R-phase BiFeO3 (uniaxial strain ε = -0.5% along [11-20]) was studied in MACE-MPA-0 (machine-learned potential) (remark: not the ground state), where its atomic volume equals 13.1 Å^3/atom. Experimentally, unstrained BiFeO3 (R3c) has a volume of 12.47 Å³/atom (295 K, diffraction).

ordered ReS0.5Se1.5 (P3m1, trigonal) was studied in PBE+D3(BJ), where its atomic volume equals 18.4 Å^3/atom.

Within PBE, Bi1 Fe2 O6 Ti1 (R3, rhombohedral) (at a pressure of 3 GPa) is found to have an atomic volume of 11.6 Å^3/atom.

Within PBEsol, Ge3 Ti2 V3 (P63/mcm, hexagonal) is found to have an atomic volume of 14.6 Å^3/atom.

NaCl-type SnSb (uniaxial strain ε = +2% along [111]) was studied in r2SCAN (remark: doubtful: the k-mesh, or the interpolation on it, may be too coarse), where its electronic density of states near the Fermi level (within about 0.2 eV) equals 0.404 states/eV per atom and its mean Fermi speed equals 14.18 10⁵ m/s.

Ge2 Si1 (Imm2, orthorhombic) was studied in PBEsol, where its ΔHf equals 0.03 eV atom⁻¹.

Mn1 Nb1 Si2 (P21, monoclinic) was studied in LDA (remark: doubtful: it includes the strain energy of another functional's geometry), where its ΔHf equals -0.38 eV atom⁻¹.

Sn3 Te8 W1 (P-6m2, hexagonal) was studied in optB88-vdW, where its atomic volume equals 32.0 Å^3/atom.

Within r2SCAN, Sn3Si5 (C2/c) is found to have a theoretical minimum direct energy gap of 0.762 eV.

Mg6 S1 Se5 (R3, rhombohedral) was studied in PBEsol, where its B0 equals 49 GPa.

ordered SnS0.5Se0.5 (R-3m, rhombohedral) was studied in PBE, where its atomic volume equals 26.2 Å^3/atom.

In2O3 (Pbca) (+1.5% shear strain between [100] and [001]) was studied in PBEsol, where its strain energy equals 0.634 meV per atom and its tangential stress equals 1.105 GPa.

Hg2 Pb1 Se2 Te1 (Immm, orthorhombic) was studied in PBEsol, where its atomic volume equals 26.3 Å^3/atom.

Within MACE-MPA-0 (machine-learned potential), Cu1 Pt1 (P-6m2, hexagonal) is found to have a relative energy vs. the Cmmm polymorph of -49.05 meV per atom.

Cr3MnSe4 (P2/m) (+1.2% uniaxial strain along [100]) was studied in r2SCAN, where its electronic density of states near the Fermi level (within about 0.2 eV) equals 0.704 states/eV per atom, its electron spin polarization in an energy window around EF equals -20.92 % and its largest atomic spin magnetic moment equals 4.046 μB.

Within PET-OMat-S (machine-learned potential), Co1 Pt1 Si2 (Pmm2, orthorhombic) (remark: without LO-TO splitting) is found to have a highest optical phonon frequency at Γ of 388 cm^-1.

Hf1 O2 (P42/nmc, tetragonal) (-2% equibiaxial strain in (110)) was studied in PBEsol, where its ⟨σ∥⟩ (tension positive) equals -10.38 GPa.

Au1 Cu3 O8 (Amm2, orthorhombic) was studied in LDA (VWN), where its electronic density of states near the Fermi level (within about 0.4 eV) equals 0.556 states/eV per atom.

Within PET-MAD-S 1.6 (machine-learned potential), ordered Sn0.8Ge0.2S0.6Te0.4 (Cm, monoclinic) (uniaxial strain ε = +4.5% along [010]) is found to have a strain energy of 7.500 meV per atom and a uniaxial stress σ (positive in tension) of 1.937 GPa.

Al1 As1 In2 N4 (I-4, tetragonal) was studied in MACE-MPA-0 (machine-learned potential), where its atomic volume equals 14.5 Å^3/atom.

Within PBEsol, Al2 Ga1 P3 (I-4m2, tetragonal) is found to have a reciprocal of the direction-averaged inverse hole effective mass of 0.296 m_e.

ordered Ba0.5Sr0.5Pt5 (P6/mmm, hexagonal) (-1% equibiaxial strain in (0001)) was studied in PBE, where its atomic volume equals 19.2 Å^3/atom.

Within PBE+U, Fe1 Ge4 Mg7 O16 (P-1, triclinic) is found to have a largest atomic spin magnetic moment of 3.740 μB.

Within HSE06@PBE, ordered TlGaSe0.5Te1.5 (Fmm2, orthorhombic) (uniaxial strain ε = -0.75% along [100]) (remark: doubtful: the k-points may have missed a band edge, or a crossing of bands) is found to have a theoretical bandgap energy of 0.60 eV.